| Compound | Symmetry | Functional | Average volume per atom [Å3/atom] | lab value |
|---|---|---|---|---|
| Sr2AsH | P4/mmm, tetragonal | DFT (PBEsol) | 25.5 | - |
| GaInAg2Se4 | I-4, tetragonal | SevenNet-0 (machine-learned potential) | 27.4 | - |
| Ca2NI | R-3m, rhombohedral | DFT (PBEsol) | 22.0 | - |
| V2Nb4C3N3 | C2/m, monoclinic | DFT (PBEsol) | 10.1 | - |
| SnPbSr2O6 | C2/m, monoclinic | PBE+D3(BJ) | 14.5 | - |
| BiCoTi | F-43m, cubic | r2SCAN meta-GGA | 17.9 | - |
| Bi2Cs4AsCl3 | Cm, monoclinic | r2SCAN meta-GGA | 49.0 | - |
| ordered AlAs0.75P0.25 | Cm, monoclinic | GFN1-xTB (tight binding) | 21.5 | - |
| CaSrSi | Pnma, orthorhombic | DFT (PBEsol) | 29.3 | volume 30.63 Å³/atom (diffraction) |
| IrNbGe | Pnma, orthorhombic | PET-OMat-S (machine-learned potential) | 15.9 | volume 15.52 Å³/atom (diffraction) |
| Bi2Ag2SeS3 | R-3m, rhombohedral | r2SCAN+D4 | 22.6 | - |
| In3AlAs2PSb | Amm2 | DFT (PBE) | 28.7 | - |
| rock-salt tin selenide | Fm-3m, cubic | DFT (PBEsol) | 26.2 | volume 27.27 Å³/atom (diffraction) |
| zinc-blende gallium phosphide | F-43m, cubic | DFT (PBEsol) | 20.1 | volume 20.24 Å³/atom (diffraction) |
| FeMnSeTe | Pmm2, orthorhombic | PBE+D3(BJ) | 19.2 | - |
| Ag3In | I4/mmm, tetragonal | PET-OMat-S (machine-learned potential) | 19.0 | Ag3In (Pm-3m): volume 17.79 Å³/atom (diffraction) |
| 1T-platinum disulfide | P-3m1, trigonal | rev-vdW-DF2 | 18.1 | volume 18.26 Å³/atom (diffraction) |
| bismoclite (bismuth oxychloride) | - | PBE+D3(BJ) | 18.6 | volume 18.59 Å³/atom (diffraction) |
| WMoO4 | Cm | PBE+D3(BJ) | 11.5 | - |
| lead bromide | P63mc, hexagonal | rev-vdW-DF2 | 35.6 | PbBr2 (Pnma): volume 30.34 Å³/atom (diffraction) |
| Mn3FePt5Ni7 | P2 | PET-OMat-S (machine-learned potential) | 12.9 | - |
| ordered AlP0.4As0.6 | Cm, monoclinic | PET-MAD-S 1.6 (machine-learned potential) | 21.9 | - |
| greenockite (cadmium sulfide) | - | r2SCAN meta-GGA | 25.4 | volume 25.12 Å³/atom (diffraction) |
| Sn3SSe5 | Cm, monoclinic | MACE-MPA-0+D3(BJ) (machine-learned potential) | 25.1 | - |